DFT results

| Compound | Space group | Method | Remark | Result | observed |
|---|---|---|---|---|---|
| TaInF6 | Fm-3m | PBE | - | crystal density 3.17 g/cm3; E_hull (compound itself excluded from the hull) -101 meV/atom; E_coh per atom 5.12 eV/atom | - |
| Li4P2Se6 | P-31m | HSE06 | - | computed VBM–CBM gap 2.34 eV | - |
| chalcopyrite TlCuS2 | I-42d | r²SCAN+rVV10 | - | crystal density 6.28 g/cm3; E_hull (compound itself excluded from the hull) 3 meV/atom; E_coh per atom 3.47 eV/atom; DOS(E_F) 0.02 per eV per atom | density = 6.32 g/cm³ (chalcopyrite) |
| LaYSi2Te6 | R3 | HSE06 | - | computed VBM–CBM gap 1.63 eV | - |
| YRb2CsF6 | P-31c | r²SCAN | - | net magnetic moment μ 0.00 Bohr magnetons per atom | - |
| Tl2Sn2S5 | C2/c | r²SCAN+rVV10 | - | G-modulus 15 GPa; elastic modulus (E) 40 GPa | - |
| BiTlCs2Cl6 | Fm-3m | r²SCAN | - | net magnetic moment μ 0.00 Bohr magnetons per atom | - |
| CaRb2H4 | I4/mmm | PBE | - | crystal density 2.36 g/cm3; E_hull (compound itself excluded from the hull) 9 meV/atom; E_coh per atom 2.11 eV/atom | - |
| CrNaRb2F6 | Fm-3m | r²SCAN | - | largest atom-resolved magnetic moment 2.40 Bohr magnetons; saturation magnetization 0.24 T; min(E_non-FM) − E_FM 0.0 meV per magnetic atom | - |
| Li2RuTaO6 | Pc | r²SCAN | - | volume per atom 10.1 A^3/atom | - |
| InNiKF6 | P312 | r²SCAN+U | the magnetic order is undecided | net magnetic moment μ 0.22 Bohr magnetons per atom | - |
| FeB3 | C2/m | r²SCAN | - | ΔH_f -0.09 eV/atom | - |
| FeMnCsTe3 | Pmm2 | r²SCAN | - | largest atom-resolved magnetic moment 4.23 Bohr magnetons; saturation magnetization 0.00 T; absolute spin polarisation at the Fermi level 0.0 %; min(E_non-FM) − E_FM -190 meV per magnetic atom | - |
| CdNa2GeO4 | I-42m | a learned potential, harmonic, on a structure that the potential relaxed and DFT didn't | - | frequency of the softest zone-centre optic mode with a machine-learning interatomic potential (negative when imaginary) 118 1/cm; MLIP highest zone-center phonon frequency without the non-analytical correction 749 1/cm; lowest phonon frequency at cell-doubling wavevectors from a machine-learning potential (negative if imaginary) 54 1/cm; wavenumber of the largest imaginary mode from a machine-learned force field (written as negative, 0 if absent) 0 1/cm; maximum phonon frequency (machine-learning potential) 784 1/cm; average phonon frequency from a machine-learning interatomic potential 335 1/cm | - |
| NiThO3 | Pm-3m | r²SCAN+U | - | computed lowest direct bandgap 1.99 eV | - |
| Rb6K3Rh2O9 | P-1 | r²SCAN | - | ΔH_f -1.18 eV/atom | - |
| ReAg3O5 | R-3 | r²SCAN | - | crystal density 6.47 g/cm3; E_hull (compound itself excluded from the hull) 129 meV/atom; E_coh per atom 4.24 eV/atom; DOS(E_F) 0.10 per eV per atom | - |
| NiMg4S5 | R-3m | r²SCAN | the magnetic order is undecided | largest atom-resolved magnetic moment 1.48 Bohr magnetons; saturation magnetization 0.14 T; min(E_non-FM) − E_FM 0.0 meV per magnetic atom | - |
| Fe3CoKO7 | P3 | PBE+U | - | volume per atom 13.4 A^3/atom | - |
| Heusler AlMnAu2 | - | PBE | - | volume per atom 16.3 A^3/atom | - |
| Co2CaB2 | I4/mmm | r²SCAN | - | E_hull (compound itself excluded from the hull) -15 meV/atom; DOS(E_F) 0.16 per eV per atom | - |
| LiB2H7 | C2 | PBE | - | crystal density 0.62 g/cm3; E_hull (compound itself excluded from the hull) 55 meV/atom; E_coh per atom 3.19 eV/atom | - |
| NaVS2 | Cm | r²SCAN+rVV10 | - | volume per atom 17.7 A^3/atom | NaVS2 (R3m): volume = 16.98 Å³/atom (diffraction) |
| α-lithium amide | I-4 | r²SCAN | - | crystal density 1.22 g/cm3; E_hull (compound itself excluded from the hull) -83 meV/atom; E_coh per atom 3.32 eV/atom | density = 1.178 g/cm³ (tetragonal) |
| Sn2SrAs2 | R-3m | r²SCAN+rVV10 | - | crystal density 5.71 g/cm3; E_coh per atom 3.60 eV/atom; DOS(E_F) 0.18 per eV per atom | - |
| SrYAuTe3 | Cmcm | HSE06 | - | computed lowest direct bandgap 1.46 eV | - |
| RuCrO4 | P2_1/m | r²SCAN+U | - | ΔH_f -1.61 eV/atom | - |
| Be2SeS | I-42d | HSE06 | - | computed VBM–CBM gap 3.67 eV | - |
| LiFeAsO4 (lithium iron arsenate) | Imma | r²SCAN+U | - | largest atom-resolved magnetic moment 3.47 Bohr magnetons; saturation magnetization 0.00 T; min(E_non-FM) − E_FM -13 meV per magnetic atom | - |
| NiCsI3 | P6_3/mmc | PBE | - | net magnetic moment μ 0.00 Bohr magnetons per atom | - |
| Ru3Sb2TeS3 | Pc | PBE | - | ΔH_f -0.36 eV/atom | - |
| CoCrB | Fmmm | PBE | - | ΔH_f -0.28 eV/atom | - |